Simulation summary

| formula | symmetry | system | expt. | functional | remark | result |
|---|---|---|---|---|---|---|
| ZrO2 | P21/m, monoclinic | - | ZrO2 (P21/c): volume 11.88 Å³/atom (diffraction) | r²SCAN+rVV10 | - | cell volume per atom 11.7 Å3/atom |
| NaLiAs2Te4 | R-3m | - | - | r²SCAN+rVV10 | - | E_f -0.40 eV/atom |
| ScRhCu3Zn | R3m | - | - | anisotropic Eliashberg theory in PBEsol | - | T_c obtained by solving the anisotropic Eliashberg equations 0.4 K |
| RuZrSi3 | I4mm, tetragonal | - | - | r²SCAN | - | E_f -0.49 eV/atom |
| LiBH4 | P3m1 | - | - | PBE | - | magnetic moment per atom 0.00 μ_B/atom |
| InPd2Tb2 | P4/mbm, tetragonal | - | - | a learned potential, quasi-harmonic to first order, on a structure that the potential relaxed and DFT didn't | - | coefficient of linear thermal expansion parallel to c at 300 K (machine learning force field) 8.1 10⁻⁶/K |
| SrCu | P63/mmc | wavelength: 555, thickness: 10 | - | PBEsol | - | b* value 16; C* 17; planar-surface α_s 35 %; light transmittance τ_v of a layer of thickness 10 nm under daylight illumination 55 %; hyperbolic bandwidth 0.00 eV; difference in %R between polarizations (λ = 555 nm) 15 points |
| KAsS2 | Cc, monoclinic | - | - | r²SCAN | without LO-TO splitting | highest-frequency Γ mode without LO–TO splitting 400 1/cm |
| W3ReB4 | Imm2 | - | - | r²SCAN | - | cell volume per atom 10.2 Å3/atom |
| Mo2ScB6 | R-3m, rhombohedral | - | - | r²SCAN | - | logarithmic average phonon frequency ω_log in r2SCAN 26.3 meV; r2SCAN London penetration depth λ_L in the clean limit 47 nm; ξ_0 (clean limit, r2SCAN) 63 nm; Fermi-surface variation of the superconducting energy gap Δ calculated with r2SCAN 38 %; r2SCAN-calculated λ × mean-squared phonon energy 1142 meV² |
| CdLi2SiO4 | Pnma, orthorhombic | temperature: 300 | - | Boltzmann equation in r²SCAN | - | BTE-calculated mean phonon thermal conductivity κ_ph at 300 K using the r²SCAN functional 6.36 W/(m·K); κ_lat along the lowest-conductivity axis (T = 300 K, r²SCAN) 4.29 W/(m·K); lattice thermal conductivity anisotropy κ_max/κ_min at 300 K (r2SCAN) 2.0; mean phonon Γ/ω (r2SCAN, 300 K) 1.8 %; coherence fraction κ_C/(κ_P + κ_C) at 300 K from r2SCAN BTE calculations 6 % |
| ThAcKTe4S2 | I4mm, tetragonal | - | - | r²SCAN+rVV10 | - | hyperbolic bandwidth 2.14 eV; C* 26; CIELAB lightness 76; red–green coordinate a* -2; b* value 26; minimum principal-axis plasma energy ħω_p,min 0.15 eV |
| TaHf2N4 | I4/mmm, tetragonal | - | - | r²SCAN | - | E_f -1.56 eV/atom |
| MoHg2O4 | P2/c, monoclinic | - | - | r²SCAN+D4, averaged at 300 K | - | mean hole effective mass m_h* 0.96 m0 |
| Rb2PbF6 | P31c | - | - | HSE06 | - | calculated VBM–CBM gap 5.63 eV |
| cubic SnP | - | - | density 5.86 g/cm³ (NaCl type, high-pressure phase quenched to ambient, powder X-ray diffraction) | PBEsol | - | crystallographic density D_x 5.93 g/cm^3; DOS at the Fermi level 0.31 per eV per atom |
| Ca3MoO6 | P21/c | - | - | HSE06 | - | E_f -2.71 eV/atom |
| HgTh2P2O2 | P42/nmc, tetragonal | - | - | HSE06 | - | calculated VBM–CBM gap 0.70 eV |
| BaYTe2 | R-3m | - | - | r²SCAN+rVV10 | - | cell volume per atom 34.7 Å3/atom |
| AcLiSb2Se | P4/nmm, tetragonal | wavelength: 1064, thickness: 10 | - | PBEsol | - | minimum principal-axis plasma energy ħω_p,min 1.44 eV; middle principal plasma frequency normalised by the highest 1; optical reflectance for 1064 nm light 70 %; plasmonic quality factor −ε_1/ε_2 at 1064 nm 2.40; CIELAB lightness 80; red–green coordinate a* -5 |
| Ti2Sr2O5 | P42/mmc, tetragonal | - | - | r²SCAN | - | crystallographic density D_x 4.87 g/cm^3; energy relative to competing phases 35 meV atom⁻¹; cohesive energy 6.22 eV/atom; DOS at the Fermi level 0.28 per eV per atom |
| PdBaH2 | P4/mmm, tetragonal | - | - | PBEsol | - | cell volume per atom 15.1 Å3/atom |
| UPbO2F4 | C2/m, monoclinic | - | - | r²SCAN | - | cell volume per atom 16.9 Å3/atom |
| Ti2SrBaO6 | Cm, monoclinic | - | Ba0.5Sr0.5TiO3 (alloy, Pm-3m): optical gap 3.96 eV (film) | evGW0 | - | calculated VBM–CBM gap 4.42 eV |